Calculated properties

PbBiVO5 in #2 by DFT (PBEsol) -> lowest optical phonon frequency at Γ (imaginary shown as negative) 42.24 cm-1, mean high-frequency relative permittivity 5.370, directionally averaged long-wavelength refractive index 2.317
Ag2ZnSnS4 in I-42m, +1.5% biaxial strain in the (001) plane by CAM-B3LYP -> calculated direct band gap 4.022 eV, strain energy per atom 2.187 meV atom⁻¹, avg. in-plane stress (+ = tension) 0.982 GPa
MgPd2Ga in #123 by PET-OMat-S (machine-learned potential) -> Hill shear modulus 29.97 GPa, E_VRH 82.87 GPa, elastic stiffness c11 161.2 GPa, elastic stiffness c12 74.71 GPa, elastic stiffness c13 113.8 GPa, elastic stiffness c33 131.1 GPa
Hf2TaVS4Se4 in #12 by PBEsol+SOC -> density of states within about 0.4 eV of the Fermi energy 0.410 states/eV per atom, maximum site-projected spin moment 1.588 μ_B, highest atom-resolved orbital moment m_L in absolute value 0.032 μ_B
TiNiIn in #194 by PET-OMat-S (machine-learned potential) -> elastic stiffness c44 38.85 GPa, Hill-averaged Poisson ratio 0.348, polycrystalline longitudinal sound velocity 4.711 km s⁻¹, polycrystalline transverse sound velocity 2.276 km s⁻¹, θ_D^el 303.1 K
Mo6SiAs in #200 by PET-MAD-S 1.6 (machine-learned potential) -> volume 14.8 Å3/atom
ZrGa2-type TiAl2 by DFT (r2SCAN) -> lattice constant a 3.914 Å, unit-cell edge length b 12.08 Å, cell parameter along the c axis 3.990 Å, calculated density 3.587 g/cc, average nearest-neighbour interatomic distance 2.720 Å, d_min(Al–first shell) 2.708 Å; vs experiment: a = 3.959, b = 12.094, c = 4.032 Å (diffraction, on the paper's own axes); TiAl2 (I41/amd): density = 3.512 g/cm³ (X-ray density)
KMg4Sb3 in #166, biaxial ε_∥ = +2%, (0001) plane by DFT (r2SCAN) -> volume 31.4 Å3/atom